AgGa3As2S2 (P-4m2, #115) by LC-ωPBE -> calculated band gap 6.11 eV
LaRhGe3 (I4mm, #107) by r²SCAN -> calculated band gap 0.00 eV; vs experiment: band gap 0 eV (a metal, no gap)
VPO5 (vanadyl phosphate) (P4/nmm, #129) by BEEF-vdW -> calculated band gap 1.41 eV
Cs2HgTe (Fm-3m, #225) by PBEsol -> calculated band gap 1.73 eV
InAl3P3As (Pmm2, #25), +1.5% biaxial strain in the (001) plane, other dimensions held by PBEsol+D3(BJ) -> calculated band gap 1.39 eV
SnCoGe (F-43m, #216) by AM05 -> calculated band gap 0.00 eV
BSi2P (I-42d, #122) by HSE06 -> calculated band gap 0.94 eV
Zr2CO (P4mm, #99), on the lattice of Zr2CN by HSE06 -> calculated band gap 0.00 eV